crystal  space group  case  functional  remark  result  observed
CV2  P-3m1  -  DFT (r2SCAN)  -  density of states N(E) averaged over approximately E_F ± 0.2 eV 0.418 states/eV per atom; average v_F 2.375 10⁵ m/s; Hill-averaged shear modulus G_H 116.6 GPa; polycrystalline Young's modulus (Hill) 300.7 GPa; stiffness matrix element C11 466.8 GPa; stiffness matrix element C12 146.9 GPa  -
V3Mo3Sb2  R32  -  SevenNet-l3i5 (machine-learned potential)  without LO-TO splitting  highest optical phonon frequency at Γ 228 cm⁻¹  -
CP2OSe2  P212121  -  Hartree-Fock  -  median optical transition energy E_med 10.76 eV  -
A15 Nb3Al  Pm-3n  -0.5% uniaxial strain along [001]  rVV10  -  calculated band-gap energy 0.0 eV  unstrained Nb3Al (Pm-3n): band gap = 0 eV (a metal, no gap)
SrAuSn3  I4mm  -  DFT (r2SCAN)  -  density of states N(E) averaged over approximately E_F ± 0.2 eV 0.262 states/eV per atom  -
Rh5Ag  Cmmm  -  r²SCAN+rVV10  -  formation energy from the elements 0.2 eV per atom  -
C6Cl6  P21/c  -  DFT (r2SCAN)  -  m_e* 0.85 m_0  -
MnPt7Si2  I4/mmm  ε_[001] = -2%, uniaxial  DFT (PBEsol)  -  net magnetic moment μ 0.4 μB per atom  -
LuScO3  R3c  -  MACE-MPA-0 (machine-learned potential)  -  volume 13 Å³ per atom  -
Ag5Si  Amm2  ε_[100] = +3%, uniaxial  DFT (r2SCAN)  -  longest Si–X distance (X = first-shell neighbor) 2.926 angstrom; mean transverse strain ε_trans -1.002 %  -
Ag4Sn3Se8  R-3m  -2.4% isotropic strain within the (11-20) plane  MACE-MPA-0 (machine-learned potential)  -  volume 25 Å³ per atom  -
Ag2CdSiSe2Te2  Cm  -  TM  -  calculated band-gap energy 0.5 eV  -
PtPdAgIn  Pmmm  -  DFT (r2SCAN)  -  volume 17 Å³ per atom  -
Fe2AlGe  Fmm2  AFM, alternating (001) planes  BEEF-vdW  doubtful  DOS spin polarization near E_F -8.95 %  -
MnCo2Ni9  P4/mmm  -  MEAM (force field)  -  volume 11 Å³ per atom  -
Zr8V3CrIr4  Pm-3m  -  DFT (r2SCAN)  -  density ρ 9.877 g/cc; average distance from each atom to its closest neighbor 2.831 angstrom; cell parameter a 6.591 angstrom; mean distance between the zirconium site and the 8 closest atoms 2.854 angstrom  -
In3N2As  I-4m2  -  DFT (LDA)  -  volume 19 Å³ per atom  -
SO2  Aea2  at 2 GPa  DFT (r2SCAN)  -  calculated lowest direct band-gap energy E_dir 3.675 eV  -
C17H15NO4  P1  -  r²SCAN+D3(BJ)  -  m_e* 4.52 m_0  -
Ti5Sn3  P63/mcm  -  DFT (PBEsol)  -  density of states N(E) averaged over approximately E_F ± 0.4 eV 0.927 states/eV per atom  -
In2Ga3Sb5  Cm  -  hybrid DFT (HSE06)  -  volume 31 Å³ per atom  -
spinel CoFe2O4  Fd-3m  at a pressure of 6 GPa  DFT (r2SCAN)  -  volume 10 Å³ per atom  -
UAsSe  P4/nmm  -  mBEEF  -  volume 22 Å³ per atom  volume = 22.11 Å³/atom (diffraction)
CsNa2AsSe4  I-42m  on the lattice of CsNa2SbSe4  PET-OMat-S (machine-learned potential)  -  bulk elastic modulus 13 GPa  -
Cd3CaO4  Cmmm  biaxially strained by +1% in the (001) plane, cell otherwise fixed  MS-B86bl  -  calculated band-gap energy 0.3 eV  -
ordered GaAs0.25Sb0.75  I-42m  -  DFT (r2SCAN)  -  Debye characteristic temperature from elastic data 284.2 K  -
CoNi2Si2  I4/mmm  in the WNi2Si2 lattice  DFT (PBEsol)  -  density of states N(E) averaged over approximately E_F ± 0.2 eV 0.746 states/eV per atom; DOS spin polarization near E_F -6.71 %; largest local magnetic moment (spin contribution) 0.809 μ_B  -
Na5AgAs2  R-3m  -  PET-OMat-S+D3(BJ) (machine-learned potential)  -  volume 23 Å³ per atom  -
WTeO6  Cmmm  -  MACE-MPA-0 (machine-learned potential)  without LO-TO splitting  highest optical phonon frequency at Γ 921 cm⁻¹  -
NiWO4  P2/c  +4.5% uniaxial strain along [010], other dimensions held  hybrid DFT (HSE06)  -  largest local magnetic moment (spin contribution) 1.758 μ_B; strain energy 15.32 meV per atom; uniaxial normal stress (compression negative) 9.917 GPa  NiWO4 (P2/c): ordered moment = 2.25 μB (for Ni, by neutron diffraction, on a single crystal)
ordered In0.375Ga0.5Al0.125N  Pm  -  B1WC  -  calculated lowest direct band-gap energy E_dir 1.815 eV; median optical transition energy E_med 7.865 eV  -
Y2Mo2O7 pyrochlore  -  at a pressure of 5 GPa  DFT (r2SCAN)  -  volume 12 Å³ per atom  Y2Mo2O7 (Fd-3m) at ambient pressure: volume = 12.17 Å³/atom (diffraction)